orthorhombic V3MnIr4 [#65] by r²SCAN -> largest atomic magnetic moment 3.27 μB, magnetic polarization J 0.05 T, abs((N_↑ − N_↓)/(N_↑ + N_↓)) at E_F 21 %, FM stabilisation energy against the most favourable competing order 21 meV per magnetic atom
monoclinic CuGeO3 [#14] by r2SCAN+U+rVV10 (remark: the magnetic order is undecided) -> largest atomic magnetic moment 0.71 μB, magnetic polarization J 0.00 T, FM stabilisation energy against the most favourable competing order 0.0 meV per magnetic atom
tetragonal FeZn [#123] by r²SCAN -> largest atomic magnetic moment 2.73 μB, magnetic polarization J 1.17 T, abs((N_↑ − N_↓)/(N_↑ + N_↓)) at E_F 38 %, FM stabilisation energy against the most favourable competing order 49 meV per magnetic atom
triclinic Y16TiMo15O48 [#2] by r2SCAN+U -> largest atomic magnetic moment 1.67 μB, magnetic polarization J 0.02 T, FM stabilisation energy against the most favourable competing order -53 meV per magnetic atom
hexagonal LuFe4B [#191] by r²SCAN -> largest atomic magnetic moment 2.77 μB, magnetic polarization J 1.28 T, abs((N_↑ − N_↓)/(N_↑ + N_↓)) at E_F 6 %, FM stabilisation energy against the most favourable competing order 26 meV per magnetic atom; vs experimental value: saturation moment per atom 0.87 μB (CeCo4B type, 4.2 K)
Pr2Ni7 [R-3m] by r²SCAN (remark: 4f moments left out) -> largest atomic magnetic moment 0.49 μB, magnetic polarization J 0.15 T, abs((N_↑ − N_↓)/(N_↑ + N_↓)) at E_F 44 %, FM stabilisation energy against the most favourable competing order 30 meV per magnetic atom; vs experimental value: Pr2Ni7 (phase not stated): saturation moment per atom 0.484 μB
orthorhombic TiMn2B4 [#71] by GGA-PBEsol -> largest atomic magnetic moment 1.77 μB, magnetic polarization J 0.76 T, abs((N_↑ − N_↓)/(N_↑ + N_↓)) at E_F 20 %, FM stabilisation energy against the most favourable competing order 4 meV per magnetic atom
NiO [Fm-3m] by r²SCAN -> largest atomic magnetic moment 1.57 μB, magnetic polarization J 0.00 T, FM stabilisation energy against the most favourable competing order -168.3 meV per magnetic atom; vs experimental value: ordered moment 1.94 μB (for Ni, at 2 K, by neutron diffraction, on a powder)